{"formula": "Na4AlHfSi2O8(PO4)", "sg": "Cc", "xc": "a fit to the RPA's screening (on r2SCAN's bands)", "range-separation parameter [Å⁻¹]": 1.36}
{"formula": "Ga5CuO8", "sg": "F-43m", "case": "Pt_i center", "xc": "r2SCAN", "remark": "with the framework broken", "E_bind (single Pt interstitial) [eV]": -4.47}
{"formula": "AlGa2N3", "sg": "Cmc21", "xc": "HSE06", "calculated smallest valence-to-conduction band separation at the same k-point [eV]": 4.05, "calculated band gap with SOC [eV]": 4.04, "observed": "AlGa2N3 (alloy, P63mc): band gap = 4.09 eV (film, photoluminescence peak)"}
{"formula": "Mn3Se4O12", "sg": "P-1", "xc": "r2SCAN+U+rVV10", "remark": "the magnetic order is undecided", "maximum local magnetic moment [μ_B]": 4.17, "μ_0M_s [T]": 0.57, "energetic preference for ferromagnetism over the lowest-lying alternative ordering [meV per magnetic atom]": 0.0}
{"formula": "AlAs", "xc": "the study of doping limits (r2SCAN+rVV10, against HSE06's band edges)", "n-type doping limit below the CBM [eV]": -0.56, "p-type Fermi-level pinning energy above the valence-band maximum [eV]": -0.34, "larger of the doping-limit offsets EC − E_lim(n) and E_lim(p) − EV [eV]": -0.34}
{"formula": "wurtzite CdSe", "sg": "P63mc", "xc": "DD-RSH-CAM with spin-orbit coupling", "calculated band gap [eV]": 2.0, "observed": "band gap = 1.7 eV (hexagonal)"}
{"formula": "Fe4Hf4Ge7", "sg": "I4/mmm", "case": "(110) facet", "xc": "r2SCAN", "remark": "on the HfGe2 side of (110), next to Hf", "E_ads(dissociated H2O, adjacent fragments, r2SCAN) [eV]": -2.49}
{"formula": "CdAlSbS", "sg": "R3m", "case": "Cl on S's site", "xc": "a hydrogen-like model (on r2SCAN+rVV10's band mass)", "remark": "a hydrogen-like estimate", "donor level below the CBM (HSE06) [eV]": 0.02, "HSE06 trap depth of the deepest defect level, relative to the nearest band edge [eV]": 0.02}